DFT results

Calculations on Co2NiSi6 (space group P-3m1) with DFT-PBE yield a unit-cell edge length a of 3.806 angstrom and a c-axis lattice parameter of 9.282 angstrom.
Calculations on GaAlAsSb (space group P3m1) with DFT (LDA) yield a unit-cell edge length a of 4.120 angstrom, a c-axis lattice parameter of 6.801 angstrom, a calculated density of 4.873 g cm⁻³, a mean distance to the closest neighbouring atom of 2.491 angstrom and a smallest interatomic separation of 2.454 angstrom.
With DFT (LDA), we obtain for a substitutional Cu impurity at the Ge site (site 1 of 2) in Ge2SSe (space group R3m) (12.5% Cu substitution) a unit-cell edge length a of 3.730 angstrom, a c-axis lattice parameter of 19.61 angstrom, a mean dopant-site bond length (CN = 6) of 2.746 angstrom and a volume change per atom of -2.052 %.
Calculations on As substituting for C in CSi2 (space group P-3m1) (1 in 8) with DFT-PBEsol yield a unit-cell edge length a of 3.177 angstrom, a c-axis lattice parameter of 9.096 angstrom, a mean dopant-site bond length (CN = 4) of 2.343 angstrom and a volume change per atom of 3.874 %.
With DFT-PBEsol, we obtain for a (010) film of InSn (about 10 Å thick ({110} on the underlying cubic axes)) a unit-cell edge length a of 5.761 angstrom, a lattice constant b of 5.786 angstrom, a mean distance to the closest neighbouring atom of 3.136 angstrom and a thickness d from the bottommost to the topmost atom of 7.844 angstrom.
Calculations on NbW3S7Se (space group Pm) with PBE+D3(BJ) yield a unit-cell edge length a of 5.558 angstrom, a lattice constant b of 3.206 angstrom and a c-axis lattice parameter of 12.06 angstrom.
With DFT-PBE, we obtain for a substitutional Sb impurity at the Te site (site 2 of 5) in Ga7Te10 (space group R32) (1-in-20 replacement) a unit-cell edge length a of 14.89 angstrom, a c-axis lattice parameter of 18.11 angstrom, a mean dopant-site bond length (CN = 2) of 2.672 angstrom and a volume change per atom of 1.899 %.
Calculations on S substituting for P in BaCd2P2 (space group P-3m1) (1 in 12) with DFT-PBE yield a unit-cell edge length a of 4.489 angstrom, a c-axis lattice parameter of 7.554 angstrom, a mean dopant-site bond length (CN = 4) of 2.858 angstrom and a volume change per atom of 0.897 %.
With DFT-r2SCAN, we obtain for SnSiO4 (space group Pc) a unit-cell edge length a of 5.261 angstrom and a lattice constant b of 7.658 angstrom.
With DFT-r2SCAN, we obtain for a substitutional Mg impurity at the Zn site in CdZnS2 (space group P3m1) (1-in-9 replacement) a unit-cell edge length a of 3.980 angstrom, a c-axis lattice parameter of 6.586 angstrom, a mean dopant-site bond length (CN = 4) of 2.467 angstrom and a volume change per atom of 0.773 %.
With DFT-PBEsol, we obtain for titanium(IV) oxide-II (space group Pbcn) a unit-cell edge length a of 4.538 angstrom, a lattice constant b of 5.495 angstrom and a c-axis lattice parameter of 4.879 angstrom. In experiments on it, a = 4.531, b = 5.501, c = 4.906 Å (powder, on the paper's own axes).
With DFT-PBE, we obtain for Sb substituting for Ge in Ti4GeC3 (space group P-43m) (1 in 4) a unit-cell edge length a of 5.003 angstrom, a mean dopant-site bond length (CN = 4) of 2.580 angstrom and a volume change per atom of 1.575 %.
With DFT-PBEsol, we obtain for MgCePd (space group P-62m) a unit-cell edge length a of 7.483 angstrom and a c-axis lattice parameter of 4.040 angstrom. In the lab, MgCePd (P-62m) shows a = 7.651, c = 4.103 Å.
With DFT-PBE, we obtain for AgLiTaNbO6 (space group R3) a unit-cell edge length a of 5.431 angstrom, a c-axis lattice parameter of 14.06 angstrom, a calculated density of 6.724 g cm⁻³, a mean distance to the closest neighbouring atom of 1.980 angstrom and a mean Ag–neighbor distance (3 nearest neighbors) of 2.349 angstrom.
Calculations on a substitutional P impurity at the N site (next to 2 Hf and 4 Ti) in HfTi4N5 (space group C2/m) (1-in-15 replacement) with DFT-PBE yield a unit-cell edge length a of 10.22 angstrom, a lattice constant b of 3.103 angstrom, a c-axis lattice parameter of 7.590 angstrom, a mean dopant-site bond length (CN = 6) of 2.374 angstrom and a volume change per atom of 4.160 %.
Calculations on Hf3C2N (space group I4/mmm) with DFT-PBEsol yield a unit-cell edge length a of 3.229 angstrom and a c-axis lattice parameter of 13.72 angstrom.
Calculations on a substitutional Bi impurity at the Rh site in RhPtO4 (space group Cmmm) (1-in-4 replacement) with DFT-PBEsol yield a unit-cell edge length a of 6.426 angstrom, a lattice constant b of 6.493 angstrom, a c-axis lattice parameter of 3.186 angstrom, a mean dopant-site bond length (CN = 6) of 2.127 angstrom and a volume change per atom of 5.135 %.
Calculations on PbFCl-type SrFCl with DFT-r2SCAN yield a unit-cell edge length a of 4.128 angstrom and a c-axis lattice parameter of 6.981 angstrom. When it is measured, a = 4.129 Å (PbFCl type).
With DFT-PBEsol, we obtain for P substituting for C (next to 4 Nb and 2 Ta) in Ta2NbC3 (space group I4/mmm) (1 in 15) a unit-cell edge length a of 3.170 angstrom, a c-axis lattice parameter of 13.47 angstrom, a mean dopant-site bond length (CN = 6) of 2.407 angstrom and a volume change per atom of 2.909 %.
Calculations on YInB2N4 (space group Cm) with DFT-PBE yield a unit-cell edge length a of 12.49 angstrom, a lattice constant b of 2.880 angstrom, a c-axis lattice parameter of 6.498 angstrom, a calculated density of 4.547 g cm⁻³, a mean distance to the closest neighbouring atom of 1.685 angstrom and a β angle of the conventional unit cell of 118.4 deg.
With DFT-PBE, we obtain for Al2NP (space group P3m1) a unit-cell edge length a of 3.489 angstrom and a c-axis lattice parameter of 5.794 angstrom.
With DFT (LDA), we obtain for rock-salt hafnium(III) nitride (space group Fm-3m) a unit-cell edge length a of 4.464 angstrom, a calculated density of 14.38 g cm⁻³, a mean distance to the closest neighbouring atom of 2.232 angstrom and a mean N–neighbor distance (6 nearest neighbors) of 2.232 angstrom. In experiments on HfN (Fm-3m), a = 4.52 Å (experimental value quoted from Structure Reports) and the density is 13.8 g/cm³.
Calculations on Hf3ZrN4 (space group P4/mmm) with DFT-r2SCAN yield a unit-cell edge length a of 3.202 angstrom and a c-axis lattice parameter of 9.069 angstrom.
Calculations on a (100) surface slab of nickel monogermanide (NiGe) (~8 Å thick) with DFT-PBEsol yield a unit-cell edge length a of 3.430 angstrom, a lattice constant b of 5.745 angstrom, a mean distance to the closest neighbouring atom of 2.349 angstrom and a thickness d from the bottommost to the topmost atom of 7.211 angstrom.
Calculations on MgCuZn (space group Imma) with DFT-PBEsol yield a unit-cell edge length a of 4.994 angstrom, a lattice constant b of 5.040 angstrom and a c-axis lattice parameter of 7.023 angstrom.
With DFT-PBEsol, we obtain for Cu2Al3 (space group C2/m) a unit-cell edge length a of 9.004 angstrom, a lattice constant b of 2.801 angstrom, a c-axis lattice parameter of 6.332 angstrom, a calculated density of 4.998 g cm⁻³, a mean distance to the closest neighbouring atom of 2.555 angstrom and a β angle of the conventional unit cell of 120.0 deg.
Calculations on MnFe2Ni2 (space group I4mm) with DFT-PBE yield a unit-cell edge length a of 2.478 angstrom and a c-axis lattice parameter of 17.61 angstrom.
Calculations on Al2SiO5 (space group Cmcm) with DFT-PBEsol yield a unit-cell edge length a of 3.568 angstrom, a lattice constant b of 9.243 angstrom, a c-axis lattice parameter of 9.123 angstrom, a calculated density of 3.577 g cm⁻³, a mean distance to the closest neighbouring atom of 1.790 angstrom and a smallest interatomic separation of 1.702 angstrom. As measured, Al2SiO5 (β) has a density of 3.25 g/cm³.
Calculations on In2BrI (space group Amm2) with DFT-PBEsol yield a unit-cell edge length a of 4.586 angstrom, a lattice constant b of 4.638 angstrom, a c-axis lattice parameter of 12.17 angstrom, a calculated density of 5.601 g cm⁻³, a mean distance to the closest neighbouring atom of 3.078 angstrom and a smallest interatomic separation of 3.010 angstrom.
Calculations on AlBAsSb (space group R3m) with DFT-PBE yield a unit-cell edge length a of 3.883 angstrom and a c-axis lattice parameter of 19.46 angstrom.
With DFT-PBEsol, we obtain for platinum disulphide (PtS2) (space group Pnnm) a unit-cell edge length a of 5.253 angstrom, a lattice constant b of 5.443 angstrom, a c-axis lattice parameter of 3.676 angstrom, a calculated density of 8.191 g cm⁻³, a mean distance to the closest neighbouring atom of 2.382 angstrom and a smallest interatomic separation of 2.382 angstrom. In experiments on PtS2 (P-3m1), the density is 7.66 g/cm³ (298 K).
Calculations on a substitutional Zr impurity at the Hf site in hafnium trialuminide (HfAl3) (space group C2/m) (1-in-8 replacement) with DFT-PBEsol yield a unit-cell edge length a of 5.610 angstrom, a lattice constant b of 5.611 angstrom, a c-axis lattice parameter of 8.994 angstrom, a mean dopant-site bond length (CN = 12) of 2.887 angstrom and a volume change per atom of 0.200 %.